crystal  symmetry  case  theory  result  experiment
Ta2MoCo9  R3m  -1.6% biaxial strain in the (0001) plane  revPBE  DOS within ~0.4 eV of EF 0.921 states/eV per atom  -
MnTe  P63/mmc  -  hybrid DFT (HSE06)  highest spin moment of any atom 4.296 μB  ordered moment = 4.62 μB (for Mn, at 2 K, by neutron diffraction, on a single crystal)
TaSi3C4  Cm  +0.5% biaxial strain in the (100) plane  DFT-PBE  length of lattice vector a 9.716 Å; lattice constant b 2.603 Å; c 7.202 Å; theoretical density 5.980 g/cm3; average nearest-neighbor distance 1.794 Å; shortest Ta–neighbor distance in the first coordination shell 2.170 Å  -
rock-salt NbC  Fm-3m  on the lattice of NbN  DFT-PBEsol  DOS within ~0.2 eV of EF 0.342 states/eV per atom; ⟨vF⟩ 8.523 10⁵ m/s; GH 239.8 GPa; E_VRH 597.2 GPa; elastic stiffness c11 874.7 GPa; elastic stiffness c12 148.8 GPa  unstrained NbC (Fm-3m): shear modulus = 198 GPa (room-temperature experiment of Brown et al. 1966), Young's modulus = 580 GPa; unstrained NbC (rock salt, Fm-3m): C11 = 620 GPa (single crystal), C12 = 200 GPa (single crystal)
In2AsSb  Pmn21  -  DFT-PBE  volume per atom 32.9 A^3/atom  -
ScTa  Pmmn  -  DFT-PBEsol  volume per atom 19.7 A^3/atom  -
ZrSn3O8  P2  -  DFT (r2SCAN)  volume per atom 12.0 A^3/atom  -
KLiSe  P4/nmm  +1.6% uniaxial strain along [100]  r2SCAN+D3(BJ)  static dielectric constant ε0 7.5  -